Simulation summary

When triclinic C₅H₄N₂O₃S₂ (space group P-1) (at a pressure of 2 GPa) is calculated with r2SCAN+rVV10, the electron band mass is 1.98 m_0.

When a sheet of Sb2Te3 is calculated with DFT (r2SCAN), the ionization potential (IP) is 5.0 eV.

We ran DFT-PBEsol on La2AsTe (space group Cmme) and found that its V/N is 31 Å^3/atom.

When cubic Rh₆Sc₂B (space group Fm-3m) is calculated with DFT (r2SCAN), the formation energy from the elements is -0.8 eV per atom.

We ran SevenNet-l3i5 (machine-learned potential) on tetragonal PdCoFeMn (space group I-4m2) (remark: not the ground state; without LO-TO splitting) and found that its ω_max(Γ) is 259 1/cm.

We ran EAM (force field) on trigonal CuPdCoFe₃ (space group P3m1) and found that its lowest zone-centre optic mode frequency (negative when imaginary) is 127.5 1/cm.

When rhombohedral Ga (space group R-3m) (biaxially strained by -1.5% in the (0001) plane) is calculated with DFT-PBEsol (remark: doubtful), the E(ε) − E(0) is 3.642 meV per atom.

We ran r2SCAN+D3(BJ) on α-N (space group Pa-3) (-3.6% [110] uniaxial strain, lateral dimensions fixed) and found that its theoretical minimum direct band gap is 7.652 eV. Experiment gives N2 (Pa-3) an optical gap of 8.5 eV (film, 6 K, VUV absorption).

We ran rigid-ion Morse (force field) on high-pressure clinoenstatite (MgSiO3) (space group C2/c) and found that its V/N is 11 Å^3/atom. When MgSiO3 (Pbca) is measured, the volume is 10.42 Å³/atom (diffraction).

We ran DD-RSH-CAM on orthorhombic TiMg₂SiN₄ (space group Pmn2₁) (+1.5% (001) biaxial strain, out-of-plane dimension fixed) and found that its theoretical electronic band gap is 4.6 eV.

When monoclinic AsSe (space group P2₁/c) (+2% [010] uniaxial strain, lateral dimensions fixed) is calculated with rev-vdW-DF2, the hole eff. mass (directional harmonic avg.) is 0.779 m_0, the E(ε) − E(0) is 0.664 meV per atom and the uniaxial stress σ (positive in tension) is 0.457 GPa.

We ran PET-OMat-S (machine-learned potential) on monoclinic PbMg₃SrN₄ (space group Cm) (uniaxial strain ε = +1.5% along [001]) and found that its V/N is 15 Å^3/atom.

When rhombohedral Mg₃Be₂Se₂Te₃ (space group R3m) (biaxially strained by -2% in the (0001) plane) is calculated with hybrid DFT (HSE06), the lattice parameter a is 4.077 Å, the c-axis length is 53.02 Å, the calculated density is 4.122 g cm⁻³, the mean nearest-neighbour distance is 2.490 Å, the shortest Te nearest-neighbour distance is 2.415 Å and the d_max from Te to its first coordination shell is 2.785 Å.

When cubic Fe₅CuSe₈ (space group F-43m) is calculated with DFT-PBEsol (remark: doubtful), the formation energy from the elements is -0.3 eV per atom.

We ran DFT-PBEsol on orthorhombic PbSnZn₂As₄ (space group Ama2) and found that its formation energy from the elements is -0.1 eV per atom.

We ran LC-ωPBE on Ga2O3 (space group P63/mmc) and found that its theoretical electronic band gap is 9.6 eV. When Ga2O3 (C2/m) is measured, the band gap is 4.9 eV (direct).

We ran GFN1-xTB (tight binding) on Ti3MoN4 (space group R-3m) (+1% biaxial strain in the (0001) plane) and found that its V/N is 10 Å^3/atom.

We ran MACE-MPA-0 (machine-learned potential) on tetragonal IrFe₅ (space group P4/mmm) and found that its second-order elastic constant C44 is 136.7 GPa, its Hill-averaged Poisson ratio is 0.297, its longitudinal sound velocity v_l (polycrystalline) is 5.589 km/s, its shear sound speed (polycrystalline) is 3.005 km/s and its Debye temperature (elastic) is 431.5 K.

We ran PBEsol+DMFT on tetragonal PdFeAs (space group P4/nmm) (lattice fixed to that of FePdP) and found that its largest lasting magnetic moment of any d shell in the paramagnetic regime is 0.887 μB, its largest instantaneous d-electron local moment is 1.869 μB and its quasiparticle mass enhancement 1/Z is 1.970.

When rhombohedral PdTa (space group R-3m) is calculated with DFT (r2SCAN), the V/N is 16 Å^3/atom.

When rock-salt ScN (space group Fm-3m) (+1.5% biaxial strain in the (110) plane, other dimensions held) is calculated with HSE12, the theoretical electronic band gap is 1.2 eV. Experimentally, unstrained ScN (rock salt, Fm-3m) has a band gap of 1.2 eV (ARPES).

We ran BLYP on tetragonal RhTa (space group P4/nmm) (remark: doubtful) and found that its average Fermi velocity is 3.591 10⁵ m/s.

We ran DFT (r2SCAN) on tetragonal In₂LiSc (space group P4/mmm) and found that its calculated density is 5.543 g cm⁻³, its mean nearest-neighbour distance is 3.022 Å, its lattice parameter a is 4.757 Å, its c-axis length is 3.727 Å and its ⟨d_NN⟩ (Li site, 12-fold coordination) is 3.136 Å.

We ran DFT (LDA) on cubic CoBaNaH₆ (space group F-43m) (sheared by +3.38% between the [110] and [001] axes) and found that its theoretical minimum direct band gap is 1.696 eV.